Q: What does DFT (PBEsol) give for La2Hf2O7 (lanthanum hafnate) (C2/m) (remark: doubtful)?
A: The harmonic mean of the directional hole effective masses is 1.740 m0.

Q: What does DFT (PBEsol) give for hexagonal Fe3Sn (+0.5% strain applied along the [1-100] axis)?
A: The magnetization M is 1.6 μB per atom.
Measurements on Fe3Sn (P63/mmc) find a net moment of 1.7 μB/atom (at 2 K, by SQUID magnetometry, on a single crystal).

Task: estimate the PBEsol+D3 result for HgZn2SSe2 (P3m1) (remark: doubtful: the gap is so narrow that the bands may be crossed or inverted).
Answer: calculated energy band gap 0.1 eV

Q: What does DFT (LDA) give for K2Na2MgZn3P4 (Fmm2)?
A: The volume per atom is 20 Å^3/atom.

Task: estimate the DFT (r2SCAN) result for CaAl2Ge2O8 (P-3).
Answer: effective mass of electrons 0.44 m0

Task: estimate the DFT (LDA) result for TiAuZn4 (P6/mmm).
Answer: calculated energy band gap 0.0 eV

Task: estimate the DFT (r2SCAN) result for Mg4ZnS2Se3 (Imm2) (+1.5% biaxial strain in the (001) plane) (remark: without LO-TO splitting).
Answer: highest phonon wavenumber at q = 0 (without LO–TO splitting) 365 1/cm

Q: What does PET-MAD-S 1.6+D3(BJ) (machine-learned potential) give for CdSnSb2 (I-42d) (biaxially strained by -2.4% in the (100) plane)?
A: The volume per atom is 34 Å^3/atom.

Task: estimate the DFT (LDA) result for Sr2AuO2Cl (R-3m) (remark: doubtful: it includes the strain energy of another functional's geometry).
Answer: formation energy from the elements -2.3 eV/atom

Task: estimate the DFT (PBEsol) result for CaAl2Te4 (I422) (remark: without LO-TO splitting).
Answer: highest phonon wavenumber at q = 0 (without LO–TO splitting) 341 1/cm

Q: What does DFT (r2SCAN) give for RuPdGe2 (P4/mmm)?
A: The basal-plane ρλ is 12.14 10⁻¹⁶ Ω m² and the ρ0 × λ (∥ c) is 10.94 10⁻¹⁶ Ω m².

Task: estimate the hybrid DFT (HSE06) result for HgGeSb2 (R-3m).
Answer: volume per atom 25 Å^3/atom

Task: estimate the DFT (r2SCAN) result for NaAgGa2S4 (I-4).
Answer: harmonic mean of the directional hole effective masses 1.820 m0

Task: estimate the DFT (PBEsol) result for InAl3AsBi3 (Amm2) (remark: without LO-TO splitting).
Answer: highest phonon wavenumber at q = 0 (without LO–TO splitting) 317 1/cm

Q: What does PET-OMat-S (machine-learned potential) give for GaAlBiSb (Cc) (+4.5% shear deformation between [001] and [010])?
A: The strain energy per atom is 5.170 meV per atom and the shearing stress (τ) is 1.175 GPa.

Task: estimate the BLYP result for Ca2Al3 (Immm).
Answer: density of states N(E) averaged over approximately EF ± 0.2 eV 0.631 states/eV per atom

Q: What does DFT (r2SCAN) give for HfIn3N4 (Pm-3m) (remark: without LO-TO splitting)?
A: The highest phonon wavenumber at q = 0 (without LO–TO splitting) is 479 1/cm.

Task: estimate the DFT (PBEsol) result for PdSe2F (C2221) (+3% strain applied along the [100] axis).
Answer: wavenumber of the lowest-lying optical phonon at the Brillouin zone centre (negative if imaginary) 57.83 1/cm

Q: What does vdW-DF3-opt1 give for Ti3In (Pm-3m)?
A: The volume per atom is 17 Å^3/atom.

Q: What does DFT (LDA) give for Al3BP3As (Pmm2) (remark: doubtful)?
A: The harmonic mean of the directional hole effective masses is 0.468 m0.

Q: What does r²SCAN+SOC give for TaZrSi (Fmmm)?
A: The density of states N(E) averaged over approximately EF ± 0.2 eV is 0.528 states/eV per atom.

Task: estimate the TPSS result for GaAl2As3 (P31m).
Answer: effective mass of electrons 0.11 m0

Task: estimate the DFT (PBEsol) result for Ti6CuSn2 (P-62m).
Answer: wavenumber of the lowest-lying optical phonon at the Brillouin zone centre (negative if imaginary) 101.6 1/cm, ab-plane electron-phonon resistivity at room temperature 241.5 uOhm cm, phonon resistivity ρph parallel to c at room temperature 35.12 uOhm cm, λep 0.616 and electron mean free path at room temperature 1.800 nm

Q: What does OFR2 give for Co3Al (Fm-3m)?
A: The calculated energy band gap is 0.0 eV.

Q: What does SevenNet-l3i5 (machine-learned potential) give for CrRu2Si (R-3m)?
A: The Γ-point frequency of the computational cell's topmost phonon branch is 229.1 1/cm.

Q: What does hybrid DFT (HSE06) give for TiNbMoPt (F-43m)?
A: The bulk modulus K is 227 GPa.

Q: What does optPBE-vdW give for SrPb5Te6 (C2/m)?
A: The calculated smallest valence-to-conduction band gap at the same k-point is 1.181 eV.

Q: What does r²SCAN0 give for half-Heusler HfIrAs?
A: The calculated energy band gap is 1.1 eV.

Task: estimate the DFT (LDA) result for InGa3N4 (P-43m) (+2% uniaxial strain along [110]).
Answer: strain energy per atom 3.409 meV per atom and σ_uniaxial (tensile > 0) 4.618 GPa

Q: What does DFT (r2SCAN) give for ZrGeO4 (zirconium germanate) (Cmmm) (-2.25% uniaxial deformation along [100], cell otherwise fixed)?
A: The ⟨dNN⟩ is 1.914 Å, the d_min(O–first shell) is 1.838 Å and the maximum distance from O to its first-shell neighbors is 2.116 Å.

Q: What does rSCAN give for NbVCo2Sb2 (P-4m2) (remark: doubtful: it includes the strain energy of another functional's geometry)?
A: The formation energy from the elements is -0.3 eV/atom.

Q: What does optB88-vdW give for AlBN2 (Cm)?
A: The calculated energy band gap is 3.0 eV.